First-principles data

According to PBE0@PBE, a (110) thin film of GaSb (about 11 Å thick) has a theoretical direct band gap of 1.809 eV. According to HSE06@PBE, the (11-20) surface of Na2HCl (R-3m) (5.6 Å film) has a theoretical direct band gap of 4.014 eV. At the DFT (PBEsol) level, ZrS2 (No. 29) shows a theoretical direct band gap of 1.103 eV. According to HSE03, SrB6 (Pm-3m) has a theoretical direct band gap of 0.240 eV. Experiment gives it a band gap of 1.15 eV (cubic hexaboride, single crystal, ARPES).